Our DFT code (PBEsol) run on Si: silicon with 1 P added and 3 Si removed, in charge state +1, structure 4105fe finished: energy from the start = -0.87 eV
r²SCAN run on VRe2Si2 in I4/mmm, no. 139 finished: volume = 13.3 Å³/atom
GGA-PBE run on H-Si-CH2-Si(O)-PH2 dimer configuration with an applied strain of −1% finished: strain and crowding energy = 1.35 eV per dimer, ionisation energy = 4.45 eV
GGA-PBE run on LaIr in Cmcm, (010) surface finished: work function = 2.73 eV
HSE run on B1 CaS finished: calculated least direct gap = 4.32 eV, density = 2.59 g/cm³; vs experimental value: smallest direct gap 5.34 eV, density 2.6 g/cm³ (cubic)
r²SCAN run on HgF2 in Fm-3m finished: shear modulus = 19 GPa, Young's modulus = 53 GPa
VASP (PBE, rigid bands) run on ultrathin Br–Si3–H layer stretched by 3% and carrying 2.4×10¹³ holes per square centimeter finished: Stark shift of the gap = 38 meV, capacitance-equivalent thickness = 1.47 nm
r²SCAN+rVV10 run on HgCl2(210) slab in Pnma, no. 62 finished: semilocal ionisation energy = 7.96 eV, semilocal electron affinity = 4.67 eV
r²SCAN run on Ag3Mg2TaO6 in C2/m finished: calculated band gap = 1.98 eV
r²SCAN run on Ba3Sb2O3 in R-3, no. 148 finished: volume = 32.0 Å³/atom
VASP (PBE, initial state) run on H–Si–O–Si–OH dimers finished: O 1s shift = -0.02 eV
r²SCAN+rVV10 run on NbOCl3(100) slab in C2/c, no. 15 finished: ionization energy = 7.84 eV
r²SCAN+rVV10 run on PbFCl-type SrBrF finished: net moment = 0.00 μB/atom
HSE06+D3 run on PbCl2 in P-3m1, no. 164 finished: volume = 30.2 Å³/atom; vs experimental value: PbCl2 (Pnma): volume 25.91 Å³/atom (diffraction)
r²SCAN run on NaLuTe2 in R-3m finished: net moment = 0.00 μB/atom
r²SCAN run on Zr2TlN MAX phase finished: density = 9.40 g/cm³, energy above competing phases = -27 meV/atom, cohesive energy = 5.68 eV/atom, states at Fermi level = 0.44 per eV per atom; vs experimental value: density 9.6 g/cm³ (M2AX (211 MAX phase), theoretical density from lattice parameters)
r²SCAN run on Ba4Pd11Cd2 in C2/m finished: energy of formation = -0.45 eV/atom
r²SCAN run on Rh2TiSn in I4/mmm, no. 139 finished: volume = 15.5 Å³/atom
r²SCAN+rVV10 run on Cu2As4S3Cl2 in P21/m, no. 11 finished: volume = 22.1 Å³/atom
VASP (PBEsol, Makov-Payne) run on threefold-coordinated oxygen vacancy adjacent to Sn and La in polar HfO2 at Δμ(O) = −2 eV (remark: Fermi level 2 eV below the conduction edge) finished: formation energy = 2.09 eV
GGA-PBE run on Th2Sn in P63/mmc, no. 194 finished: volume = 30.1 Å³/atom
r²SCAN run on tetragonal LaOCl in P4/nmm, no. 129 finished: density = 5.38 g/cm³, energy above competing phases = -206 meV/atom, cohesive energy = 6.19 eV/atom; vs experimental value: density 5.41 g/cm³ (PbFCl type, X-ray density from lattice constants, X-ray diffraction)
Our DFT code (LDA) run on Sb in the Ag matrix at −1 GPa and a temperature of 250 °C (remark: positive pressure is hydrostatic tension) finished: solute-vacancy binding energy = 0.406 eV, exchange barrier = 0.551 eV, solute's relaxation volume = 7.70 Å³, log10 of the solute's D in cm²/s = -18.08
Our DFT code (PBE) run on Ti on 2-plane AlP on GaP(110) finished: log10 of the density of mid-gap states = 13.48 per eV and cm², work of separation = 2.15 J/m², pinning slope S = 0.11
r²SCAN+rVV10 run on Na2PtC2 in P-3m1 (remark: without LO-TO splitting) finished: top optical phonon = 1858 cm-1; vs experimental value: highest zone-centre phonon 1845 cm⁻¹ (powder, Raman)
VASP (RPBE) run on Pt overlayer on Ir/Ru(0001) held at 10 Pa and 25 °C (remark: counted from water less hydrogen) finished: energy of adsorbed O = 1.96 eV
HSE run on Rb3BiBr6 in R-3 finished: calculated band gap = 4.37 eV
GGA-PBE run on YRe4Si2 in Cmmm, no. 65 finished: energy of formation = -0.44 eV/atom
r²SCAN run on LuY2Pt in Pnma, no. 62 finished: energy of formation = -0.75 eV/atom
r²SCAN run on CsLaAu4 in P6/mmm finished: density = 9.94 g/cm³, energy above competing phases = -7 meV/atom, cohesive energy = 3.70 eV/atom, states at Fermi level = 0.28 per eV per atom
r²SCAN+rVV10 run on BaPt in Pm-3m, no. 221 finished: density = 10.09 g/cm³, energy above competing phases = 94 meV/atom, cohesive energy = 4.93 eV/atom, states at Fermi level = 0.01 per eV per atom
RPBE run on OsRh6Ir4(51-1) slab in C2/m, no. 12 finished: adsorption energy of N by RPBE = -0.38 eV, adsorption energy of O by RPBE = 0.54 eV, adsorption energy of N less that of O by RPBE = -0.92 eV